DFT results

formula  symmetry  system  functional  remark  result  lab value
orthorhombic Ta5V  Cmmm  +2.25% biaxial strain in the (010) plane  DFT-r2SCAN  -  maximum first-shell bond length around tantalum 3.405 Å; strain perpendicular to the (010) plane -2.685 %  -
Cr3Ge  Pm-3n  -3% biaxial strain in the (001) plane, other dimensions held  DFT-PBEsol  without LO-TO splitting  highest optical phonon frequency at Γ 380 cm^-1  -
Li3Sb  Pm-3n  -  revTPSS  -  calculated minimum direct energy gap 0.520 eV  Li3Sb (Fm-3m): smallest direct gap 3.1 eV (film, optical)
trigonal ZrCo2P2  P-3m1  +2% uniaxial strain along [11-20]  DFT-PBEsol  -  lowest optical-branch frequency at the BZ center (negative for an imaginary mode) 166.8 cm^-1  -
β-cristobalite SiO2  I-42d  +1.2% shear strain between [110] and [001]  DFT-PBEsol  -  calculated band-gap energy 5.77 eV  unstrained SiO2 (amorphous, fused silica): band gap 9.0 eV (298 K)
trigonal cadmium metaarsenate (CdAs2O6)  P-31m  on the lattice of MgAs2O6  MS2  -  calculated minimum direct energy gap 3.784 eV  -
tetragonal RhCo5  P4/mmm  -  DFT-HSE06  -  lowest optical-branch frequency at the BZ center (negative for an imaginary mode) 93.08 cm^-1  -
hexagonal BaP  P-6m2  -  RPA@r2SCAN  -  formation energy -1.12 eV atom⁻¹  -
monoclinic In4Pb3GeTe4  Cm  -  r2SCAN+rVV10  -  mean interatomic distance between germanium and its 4 nearest neighbouring atoms 2.680 Å; mean interatomic distance between lead and its 4 nearest neighbouring atoms 2.827 Å  -
tetragonal NaAg2Cl3  I4/mmm  -  DFT-HSE06  -  lowest optical-branch frequency at the BZ center (negative for an imaginary mode) 32.73 cm^-1  -
orthorhombic aluminium niobate (AlNbO4)  Cmmm  -  DFT-PBEsol  without LO-TO splitting  highest optical phonon frequency at Γ 820 cm^-1  -
IrSnS  P21/c  -  SevenNet-0+D3(BJ) (machine-learned potential)  -  modulus of rigidity (Hill average) 32.73 GPa; modulus of elasticity (Hill average) 90.82 GPa; ν_H 0.388; longitudinal acoustic velocity (polycrystalline average) 4.173 km/s; transverse elastic wave velocity in the polycrystal 1.789 km/s; elastic Debye temperature θ_D 227.3 K  -